First-principles data

CsGeAs (space group P3m1) | sX-LDA | theoretical band gap 0.41 eV
HfCrAg (space group P4/nmm) | r2SCAN | mean atomic volume 16.6 Å³ per atom
Co4RhTi (space group F-43m) | PBEsol | electronic DOS in a window of about ±0.2 eV centered on the Fermi energy 1.266 states/eV per atom | spin polarization around the Fermi energy -63.93 % | isotropic shear modulus μ (Hill approximation) 97.71 GPa | Young's modulus (Voigt–Reuss–Hill average) 256.4 GPa | C11 344.9 GPa | C12 168.6 GPa
Ni3Pt (space group R-3m) | HSE06 | ΔE_f -0.20 eV per atom
Ga2In4P3As3 (space group Pmm2) | r2SCAN (remark: without LO-TO splitting) | highest-frequency Γ mode without LO–TO splitting 340 cm⁻¹
Al5P2As3 (space group I-4m2), -1% biaxial strain in the (110) plane | LDA | theoretical band gap 1.29 eV
AlB3P2As2 (space group P3m1), -2% biaxial strain in the (0001) plane | PET-OMat-S (machine-learned potential) | mean atomic volume 14.2 Å³ per atom
BaB2HfO6 (space group R-3) | HSE06 | ΔE_f -3.15 eV per atom
Zn2Mg2SeTe3 (space group R3m), +2% uniaxial strain along [11-20], other dimensions held | HSE06 | mean nearest-neighbour distance 2.642 Å | minimum first-shell distance around Se 2.486 Å | longest Se bond length in the first coordination shell 2.653 Å
HgCd4Te5 (space group R3m), +3% shear strain between [11-20] and [0001] | Stillinger-Weber (force field) | energy relative to the unstrained structure 1.617 meV/atom | σ_shear 0.507 GPa
In2AlP3 (space group P63mc) | HSE06 | theoretical band gap 2.01 eV
Rb2KInIBr3 (space group Pm) | PET-OMat-S (machine-learned potential) | ΔE_f -1.53 eV per atom
Au2PtY (space group P4/mmm) | PBEsol | ΔE_f -0.67 eV per atom
AlCo (space group P4/mmm) | r2SCAN | ρ_ab (phonon-limited, 300 K) 3.443 uOhm cm | phonon-induced electrical resistivity in the c direction at 300 K 3.430 uOhm cm | EPC constant λ 0.056 | electron mean free path at 300 K 86.27 nm [lab value: AlCo (Pm-3m): resistivity = 14 μΩ cm (295 K); AlCo (Pm-3m): resistivity = 16.6 μΩ cm]
AlInN2 (space group R3m) | SevenNet-0 (machine-learned potential) | min. optical phonon freq. at Γ (imag. as negative) 65.88 cm⁻¹
BaHOAt (space group C2/m) | BEEF-vdW | mean atomic volume 30.7 Å³ per atom
NbWGe2 (space group P-6m2) | r2SCAN+SOC | ΔE_f 0.02 eV per atom
InRhIrTi (space group I-4m2), -1% biaxial strain in the (001) plane | LDA | electronic DOS in a window of about ±0.2 eV centered on the Fermi energy 0.317 states/eV per atom | average band velocity magnitude at E_F 6.377 10⁵ m/s | energy relative to the unstrained structure 2.745 meV/atom | mean in-plane normal stress in the tension-positive convention -2.744 GPa
Sn3Ge2C (space group I-4m2) | WC | electronic DOS in a window of about ±0.2 eV centered on the Fermi energy 0.160 states/eV per atom
Pb3Se2Te (space group C2/c) | AM05 (remark: doubtful: it includes the strain energy of another functional's geometry) | ΔE_f -0.47 eV per atom
ZrBaSe3 (space group Cmmm), on the lattice of BaZrS3 | r2SCAN+D3(BJ) (remark: doubtful: the gap is so narrow that the bands may be crossed or inverted) | theoretical band gap 0.05 eV
Mn2Fe2Ni (space group I4mm), +1% uniaxial strain along [001] | PBEsol (remark: doubtful) | mean atomic volume 10.6 Å³ per atom
ZnIrNbMg (space group F-43m) | PBEsol | min. optical phonon freq. at Γ (imag. as negative) 115.3 cm⁻¹
Hg2CdMg3S6 (space group C2/m) | HSE06 | theoretical band gap 2.45 eV